First-principles data

Crystal & Symmetry & System & Theory & Remark & Result & experiment \\
\hline
MnFeNiGa & F-43m & - & HSE06 & doubtful & mean atomic volume 13.2 Å3/atom & - \\
Pb2ZnSSe2 & P-3m1 & - & PET-OMat-S (machine-learned potential) & - & compression modulus 53 GPa & - \\
TiPd2Cd & P4/mmm & - & optB86b-vdW & - & calculated E_gap 0.00 eV & - \\
MgScCuAg3 & R3m & - & LDA & doubtful: it includes the strain energy of another functional's geometry & ΔE_mix vs. F-43m MgScCu4 and F-43m MgScAg4 20.39 meV/atom & - \\
K2MgGeTe4 & I-42m & - & PBEsol & - & mean atomic volume 31.9 Å3/atom & - \\
BeTe & P4_2/mnm & -2% [110] uniaxial strain & SevenNet-l3i5 (machine-learned potential) & - & mean atomic volume 23.8 Å3/atom & - \\
GaSb & - & under 4.5 GPa & PET-OMat-S (machine-learned potential) & - & mean κ_lat (T = 300 K) 25.31 W/mK; direction-averaged lattice contribution to the thermal conductivity at 300 K with every element isotopically pure 26.04 W/mK & GaSb (cubic, F-43m) at ambient pressure: thermal conductivity = 0.35 W/(cm K) (298 K) \\
Heusler ZrPd2Al & Fm-3m & +3% biaxial strain in the (001) plane, other dimensions held & r2SCAN & - & average nearest-neighbor distance 2.837 Å; shortest Pd nearest-neighbour distance 2.837 Å; first-shell Pd bond distance (max.) 2.837 Å & - \\
Ce3SnO8 & Pm-3m & - & HSE06 & - & mean atomic volume 12.6 Å3/atom & - \\
HfIrCu4 & F-43m & - & r2SCAN & - & mean atomic volume 13.1 Å3/atom & - \\
La6Tl4AlGa & C2/m & - & HSE06 & - & D(E) averaged from about 0.4 eV below to about 0.4 eV above EF 0.514 states/eV per atom; ΔE_mix vs. P-3m1 La3Tl2Ga and P-3m1 La3Tl2Al -0.326 meV/atom & - \\
monoclinic ZrO2 & P2_1/c & under uniaxial strain of -3.6% in the [010] direction, other dimensions fixed & BEEF-vdW & - & calculated minimum direct band gap 4.203 eV & unstrained ZrO2 (monoclinic, P21/c): smallest direct gap = 5.3 eV (electron energy loss spectroscopy) \\